With r2SCAN, we obtain for RhPd<sub>7</sub> (Fm-3m) a theoretical bandgap of 0.00 eV. With HSE06, we obtain for K<sub>6</sub>Zn<sub>4</sub>O<sub>6</sub>(O<sub>2</sub>) (P-1) a theoretical bandgap of 3.19 eV. Calculations on Hf<sub>6</sub>ON<sub>2</sub> (P-31m) with r2SCAN yield a theoretical bandgap of 0.00 eV. Calculations on Tl<sub>23</sub>Mg<sub>4</sub>AuCl<sub>32</sub> (Cmmm) with HSEsol yield a theoretical bandgap of 3.06 eV. With HSE06, we obtain for Zn<sub>4</sub>Fe<sub>4</sub>CrRh<sub>3</sub>O<sub>16</sub> (C2/m) a theoretical bandgap of 2.36 eV. With HSE06, we obtain for Sc<sub>3</sub>AsTe<sub>3</sub> (I4<sub>1</sub>32) a theoretical bandgap of 0.00 eV. With G0W0 with spin-orbit coupling, we obtain for Bi<sub>3</sub>InS<sub>6</sub> (R3m) a theoretical bandgap of 1.12 eV. Calculations on beta-divanadium pentoxide (P2<sub>1</sub>/m) with HSE06 yield a theoretical bandgap of 2.90 eV. Experiment gives V2O5 (Pmmn) a band gap of 2.2 eV (indirect). Calculations on Ca3Co16VO32 (P1) with r2SCAN+U yield a theoretical bandgap of 1.16 eV. With HSE06, we obtain for Ba2GeSe4 (Ama2) a theoretical bandgap of 2.74 eV. With HSE06, we obtain for Ge<sub>2</sub>Cl<sub>3</sub>F (P-1) a theoretical bandgap of 4.35 eV. With HSE06, we obtain for Y<sub>3</sub>TaO<sub>7</sub> (C222<sub>1</sub>) a theoretical bandgap of 5.17 eV. Calculations on RbVN<sub>2</sub> (I-42d) with HSE06 yield a theoretical bandgap of 1.43 eV. With r2SCAN+rVV10, we obtain for In<sub>32</sub>P<sub>31</sub>N (P-43m) a theoretical bandgap of 0.74 eV. With DD-r2SCANH with spin-orbit coupling, we obtain for Cd<sub>2</sub>OS (I-42d) a theoretical bandgap of 1.67 eV. With HSE06, we obtain for Sr<sub>3</sub>Ga<sub>2</sub>O<sub>6</sub> (P2<sub>1</sub>) a theoretical bandgap of 4.12 eV. With r2SCAN+rVV10, we obtain for Sc<sub>4</sub>IrIn<sub>3</sub> (P4/mmm) a theoretical bandgap of 0.00 eV. With r2SCANh, we obtain for Bi<sub>7</sub>Ga<sub>16</sub>TaS<sub>32</sub> (I4) a theoretical bandgap of 1.82 eV. Calculations on MgSeO4 (Cmcm) with r2SCAN+rVV10 yield a theoretical bandgap of 3.94 eV. Calculations on Na<sub>2</sub>ZnSnO<sub>4</sub> (Pc) with HSE06 yield a theoretical bandgap of 3.47 eV. With r2SCAN, we obtain for Ta<sub>4</sub>GeB (P4/mcc) a theoretical bandgap of 0.00 eV. With HSE06, we obtain for MgGa2Se4 (R-3m) a theoretical bandgap of 1.15 eV. When MgGa2Se4 (R-3m) is measured, the band gap is 2.2 eV (290 K, optical absorption). Calculations on HgSnSbP (Cc) with HSE06 yield a theoretical bandgap of 0.00 eV. Calculations on Bi<sub>2</sub>GeO<sub>5</sub> (Cmc2<sub>1</sub>) with HSE06 yield a theoretical bandgap of 3.76 eV. In experiments on Bi2GeO5 (orthorhombic, Cmc21), the optical gap is 3.35 eV (powder, nanostructure, from absorption edge near 370 nm, nanosheet microflowers, UV-vis diffuse reflectance). Calculations on Ca<sub>5</sub>Sn<sub>2</sub>As<sub>6</sub> (Pbam) with HSE06 yield a theoretical bandgap of 0.80 eV. Calculations on Sc<sub>3</sub>GaO<sub>6</sub> (Ia-3) with DD-r2SCANH with spin-orbit coupling yield a theoretical bandgap of 5.38 eV. With PBE0, we obtain for Ba<sub>2</sub>Zn<sub>2</sub>(AsO<sub>4</sub>)<sub>2</sub>(TeO<sub>3</sub>) (P2<sub>1</sub>/c) a theoretical bandgap of 5.97 eV. With HSE06, we obtain for PrTa3O9 (P21/m) (remark: 4f levels left out) a theoretical bandgap of 4.77 eV. Calculations on K<sub>2</sub>NdBr<sub>5</sub> (Pnma) with HSE06 (remark: 4f levels left out) yield a theoretical bandgap of 5.12 eV. Calculations on CuCd2InS4 (I-42m) with r2SCAN+rVV10 yield a theoretical bandgap of 0.60 eV. Calculations on wurtzite-stannite copper cadmium tin selenide with HSE06 yield a theoretical bandgap of 0.66 eV. As measured, Cu2CdSnSe4 (stannite, I-42m) has a band gap of 0.9 eV (298 K). With DD-r2SCANH with spin-orbit coupling, we obtain for Ba<sub>3</sub>W<sub>2</sub>O<sub>9</sub> (R-3c) a theoretical bandgap of 6.08 eV.